Computed values

Measurements on AgCl (Fm-3m) find a formation enthalpy of -127.07 kJ/mol (cerargyrite, 298 K). r²SCAN0 predicts that rock-salt silver monochloride in Fm-3m has an energy of formation of -0.76 eV per atom. In the lab, PdAu3 (alloy, Fm-3m) shows a formation enthalpy of -32 kJ/mol, or -0.082 eV/atom (298 K, direct reaction calorimetry). r²SCAN, corrected for spin-orbit coupling gives L12 PdAu<sub>3</sub> in Pm-3m an energy of formation of -0.09 eV per atom. Experiment gives NaF (Fm-3m) a formation enthalpy of -136 kcal/mol (NaCl type, 298 K). rVV10 predicts that rock-salt sodium fluoride in Fm-3m has an energy of formation of -2.87 eV per atom. DFT-PBE gives PdSe in P42/mbc an energy of formation of -0.33 eV per atom. B3LYP predicts that NaOsO<sub>3</sub> in Pnma has an energy of formation of -1.42 eV per atom. optB88-vdW predicts that Ga<sub>4</sub>SnS<sub>7</sub> in Pc has an energy of formation of -0.71 eV per atom. r²SCAN+rVV10 predicts that titanium tin carbide MAX phase in P6<sub>3</sub>/mmc has an energy of formation of -0.84 eV per atom. Experiment gives PbCrO4 (P21/c) a formation enthalpy of -930.9 kJ/mol (298.15 K). r²SCANh predicts that PbCrO4 in P21/c has an energy of formation of -1.64 eV per atom. r²SCANh predicts that silver orthovanadate in C2/c has an energy of formation of -1.27 eV per atom. DFT-HSE06 predicts that lithium calcium aluminium fluoride (LiCAF) has an energy of formation of -3.74 eV per atom. In experiments on NiO (Fm-3m), the formation enthalpy is -244 kJ/mol, or -1.26 eV/atom (298 K). r²SCAN0 gives cubic nickelous oxide an energy of formation of -1.89 eV per atom. rev-vdW-DF2 gives Ni2TaAl in Fm-3m an energy of formation of -0.47 eV per atom. vdW-DF3-opt2 predicts that strontium bismuth niobium oxide in Cmc2<sub>1</sub> has an energy of formation of -2.49 eV per atom. rev-vdW-DF2 predicts that K<sub>3</sub>B<sub>6</sub>O<sub>10</sub>Br in R3m has an energy of formation of -2.47 eV per atom. HSEsol predicts that KAg11V4O16 in Pbca has an energy of formation of -1.25 eV per atom. DFT-r2SCAN gives B1 strontium monotelluride an energy of formation of -2.04 eV per atom. When SeCl4 (C2/c) is measured, the formation enthalpy is -183.3 kJ/mol, or -0.38 eV/atom (298 K). HSE06+D3 predicts that SeCl4 in C2/c has an energy of formation of -0.44 eV per atom. When TeO2 (P41212) is measured, the formation enthalpy is -322.7 kJ/mol, or -1.115 eV/atom (298.15 K). r²SCAN0 predicts that α-TeO2 in P41212 has an energy of formation of -0.99 eV per atom. As measured, NaSb (P21/c) has a formation enthalpy of -62.75 kJ/mol (298.15 K, National Bureau of Standards selected value). DFT-HSE06 predicts that NaSb in P21/c has an energy of formation of -0.39 eV per atom. Measurements on MnB (Pnma) find a formation enthalpy of -75.3 kJ/mol (orthorhombic, 298.15 K). optB86b-vdW gives FeB-type manganese monoboride an energy of formation of -0.51 eV per atom. DFT-r2SCAN gives platinum(IV) selenide in P-3m1 an energy of formation of -0.44 eV per atom. As measured, GdN (Fm-3m) has a formation enthalpy of -331 kJ/mol (rock salt). PBE0 predicts that rock-salt gadolinium(III) nitride has an energy of formation of -1.61 eV per atom. revPBE+D3 predicts that KCu4AsS4 in P21 has an energy of formation of -0.34 eV per atom. revPBE predicts that Ru<sub>2</sub>TiSi in Fm-3m has an energy of formation of -0.86 eV per atom.